{"formula": "orthorhombic Ag2Au9Sr3", "sg": "Immm", "xc": "r2SCAN", "shear modulus [GPa]": 21.0, "Young's modulus [GPa]": 58.0, "Poisson ratio": 0.38, "density [g/cm³]": 11.9, "hydrostatic bulk modulus [GPa]": 79.1, "universal anisotropy index": 0.44}
{"formula": "orthorhombic ordered Pd3Ga0.5Al0.5", "sg": "Cmmm", "xc": "r2SCAN", "shear modulus [GPa]": 59.8, "Young's modulus [GPa]": 161, "Poisson ratio": 0.34, "density [g/cm³]": 10.4, "hydrostatic bulk modulus [GPa]": 171, "universal anisotropy index": 0.38}
{"formula": "La3TaO7", "sg": "Cmmm", "xc": "r2SCAN", "shear modulus [GPa]": 74.6, "Young's modulus [GPa]": 192, "Poisson ratio": 0.28, "density [g/cm³]": 6.97, "hydrostatic bulk modulus [GPa]": 142, "universal anisotropy index": 0.41}
{"formula": "rock-salt zinc selenide", "xc": "r2SCAN", "shear modulus [GPa]": 41.1, "Young's modulus [GPa]": 106, "Poisson ratio": 0.28, "density [g/cm³]": 6.38, "hydrostatic bulk modulus [GPa]": 81.6, "universal anisotropy index": 0.08, "measured": "ZnSe (F-43m): shear modulus = 28.9 GPa (polycrystal, ultrasonic pulse-echo overlap), Young's modulus = 67 GPa (polycrystal, standard CVD), Poisson's ratio = 0.28 (polycrystal, CVD), density = 5.263 g/cm³; ZnSe (zincblende, F-43m): bulk modulus = 62 GPa (ultrasonic)"}
{"formula": "tetragonal FeNiSi2Y", "sg": "I-4m2", "xc": "r2SCAN", "shear modulus [GPa]": 81.5, "Young's modulus [GPa]": 202, "Poisson ratio": 0.24, "density [g/cm³]": 5.72, "hydrostatic bulk modulus [GPa]": 128, "universal anisotropy index": 0.12}
{"formula": "hexagonal Ca2P7Ru12", "sg": "P-6", "xc": "r2SCAN", "shear modulus [GPa]": 97.3, "Young's modulus [GPa]": 255, "Poisson ratio": 0.31, "density [g/cm³]": 8.40, "hydrostatic bulk modulus [GPa]": 220, "universal anisotropy index": 0.33}
{"formula": "monoclinic In2O7Ti2", "sg": "C2/m", "xc": "r2SCAN", "shear modulus [GPa]": 45.8, "Young's modulus [GPa]": 124, "Poisson ratio": 0.35, "density [g/cm³]": 4.82, "hydrostatic bulk modulus [GPa]": 138, "universal anisotropy index": 0.59}
{"formula": "zeta-Mn2N", "sg": "Pbcn", "xc": "r2SCAN", "shear modulus [GPa]": 85.9, "Young's modulus [GPa]": 205, "Poisson ratio": 0.19, "density [g/cm³]": 6.18, "hydrostatic bulk modulus [GPa]": 111, "universal anisotropy index": 0.04, "measured": "Mn2N (phase not stated): density = 6.51 g/cm³ (X-ray)"}
{"formula": "trigonal Au2PtSn6", "sg": "P-31m", "xc": "r2SCAN", "shear modulus [GPa]": 23.2, "Young's modulus [GPa]": 63.3, "Poisson ratio": 0.37, "density [g/cm³]": 9.51, "hydrostatic bulk modulus [GPa]": 77.6, "universal anisotropy index": 2.7}
{"formula": "triclinic C20H16N4O16Pr2", "sg": "P-1", "xc": "r²SCAN+rVV10", "shear modulus [GPa]": 14.3, "Young's modulus [GPa]": 38.2, "Poisson ratio": 0.34, "density [g/cm³]": 2.45, "hydrostatic bulk modulus [GPa]": 33.7, "universal anisotropy index": 3.8}
{"formula": "tetragonal Rh6TiW", "sg": "P4/mmm", "xc": "r2SCAN", "shear modulus [GPa]": 169, "Young's modulus [GPa]": 423, "Poisson ratio": 0.25, "density [g/cm³]": 12.6, "hydrostatic bulk modulus [GPa]": 283, "universal anisotropy index": 0.34}
{"formula": "tetragonal GaPtRh2", "sg": "P4/mmm", "xc": "r2SCAN", "shear modulus [GPa]": 85.1, "Young's modulus [GPa]": 228, "Poisson ratio": 0.34, "density [g/cm³]": 13.8, "hydrostatic bulk modulus [GPa]": 239, "universal anisotropy index": 1.2}